First-principles data

PBEsol run on Pb2ScVO6 (space group Amm2) finished: S-wave velocity of the polycrystalline material = 2.181 km/s, Θ_D (elastic) = 305.8 K
HSE06@PBE run on SnGeSeTe (space group Pm), +0.8% uniaxial strain along [010] finished: calculated lowest direct bandgap = 0.931 eV
GW (G0W0 from LDA) run on hafnium zirconate (HfZrO4) (space group P-4m2), (001) biaxial strain, ε_∥ = +2.4%, ε_⊥ = 0 finished: calculated band gap E_g = 5.68 eV
HSEsol run on iron thiophosphate (FePS3) (space group C2/m), ε_biax = +1.5% in the (001) plane finished: maximum site-projected spin moment = 3.571 Bohr magnetons [experiment: unstrained FePS3 (monoclinic layered, C2/m): ordered moment 4.52 μB (single crystal, for Fe, 2 K, single-crystal neutron diffraction)]
r2SCAN run on Ni (space group Fm-3m) finished: atomic volume = 10.5 Å³ per atom [experiment: volume 10.94 Å³/atom (diffraction)]
r2SCAN run on Ga2Sb4Te9, isolated sheet finished: E_vac − E_CBM = 4.49 eV
r2SCAN run on antiperovskite Sc3InC (space group Pm-3m) finished: K_0 = 103 GPa
r2SCAN run on In3PAs2 (space group C2), C2 configuration, 56% heteroatomic pairs finished: density = 5.278 g/cc, mean nearest-neighbour (NN) spacing = 2.592 Å, unit cell dimension a = 13.51 Å, lattice constant b = 6.035 Å, cell parameter along the c axis = 8.548 Å, β angle of the conventional unit cell = 108.5 °
HSE06@PBE run on BaCaF4 (space group R-3m) finished: calculated band gap E_g = 8.63 eV
PBE+U run on pyrochlore gadolinium stannate finished: atomic volume = 13.5 Å³ per atom
LDA (VWN) run on Ta3NbTi2C6 (space group C2), P = 20 GPa finished: DOS within ~0.4 eV of E_F = 0.298 states/eV per atom
SevenNet-l3i5 (machine-learned potential) run on Ti2NbN3 (space group P-3m1) finished: lowest ω_opt(Γ) (< 0 if imaginary) = 128.7 cm-1
PET-MAD-S 1.6 (machine-learned potential) run on Ta5MoN6 (space group P-6m2), ε_biax = -1.2% in the (0001) plane finished: E_strain = 6.451 meV atom⁻¹, ⟨σ_∥⟩ (tension positive) = -8.315 GPa
EAM (force field) run on MoNi2Al (space group Fm-3m) (remark: without LO-TO splitting) finished: ω_max(Γ) = 276 cm-1
LDA run on Co3RuSi4 (space group R3) finished: total magnetic moment per atom = 0.00 Bohr magnetons per atom
r2SCAN run on HgZnSe2 (space group P3m1), P = 4.5 GPa finished: unit cell dimension a = 4.059 Å, cell parameter along the c axis = 27.26 Å, density = 7.241 g/cc, mean nearest-neighbour (NN) spacing = 2.463 Å, minimum first-shell distance around Hg = 2.568 Å, maximum distance from Hg to its first-shell neighbors = 2.601 Å
PBE run on alpha-sodium aluminum dioxide, +1% strain along [1-100], no Poisson relaxation finished: calculated band gap E_g = 4.62 eV
r2SCAN run on Rb2AgInF6 (space group Fm-3m), at the lattice parameters of Cs2AgInF6 (remark: doubtful) finished: harmonic average of the effective mass of holes over crystal directions = 2.140 m_0
PBEsol run on NaLaTi2O6 (space group P4/mmm), -0.8% uniaxial strain along [110] finished: atomic volume = 11.5 Å³ per atom
PBEsol run on Sr2ZrSnO6 (space group Fm-3m) finished: E_form = -2.83 eV/atom
PBEsol run on hexagonal-diamond Ge (space group P63/mmc), +1.6% uniaxial strain along [11-20] finished: lowest ω_opt(Γ) (< 0 if imaginary) = 47.24 cm-1
PBE+D3(BJ) run on rocksalt caesium chloride (space group Fm-3m) finished: one-third of the trace of the high-frequency dielectric tensor = 2.421, n_∞ (orientational average) = 1.556, birefringence n_∥ − n_⊥ relative to the optic axis = 0.000 [experiment: refractive index 1.534 (B1, at 589 nm, high-temperature form); CsCl (Pm-3m): electronic permittivity 2.63 (290 K)]
PBE+D3(BJ) run on Au2In3Sb (space group R3m) (remark: doubtful: it includes the strain energy of another functional's geometry) finished: E_form = -0.13 eV/atom
HSE06 run on V2SSe3 (space group P3m1), at the lattice parameters of Nb2SSe3 finished: total magnetic moment per atom = 0.34 Bohr magnetons per atom
HSE06@PBE run on InGaAl2Sb4 (space group P-4m2) finished: calculated lowest direct bandgap = 0.921 eV
PET-OMat-S (machine-learned potential) run on Sc5In2N7 (space group I4/mmm), -2.25% biaxial strain in the (001) plane finished: E_strain = 15.06 meV atom⁻¹, ⟨σ_∥⟩ (tension positive) = -9.504 GPa
LAK run on PbTi2SnO6 (space group P4mm) finished: E_form = -2.62 eV/atom
r2SCAN+D3(BJ) run on W2Mo2S5Se3 (space group P3m1) finished: atomic volume = 18.9 Å³ per atom
HSE06@PBE run on In2Ga2SSe3 (space group P3m1), ε_biax = +4.5% in the (0001) plane (remark: doubtful: the step to a band edge, which was taken from another method's bands, may not hold here) finished: calculated band gap E_g = 0.00 eV
PBEsol run on Sc2TiBiO6 (space group R3) finished: E_form = -2.83 eV/atom
r2SCAN run on pirquitasite (AZTS) (space group I-4) finished: atomic volume = 22.9 Å³ per atom
PBE run on Hg2SSe (space group P63mc) finished: atomic volume = 29.1 Å³ per atom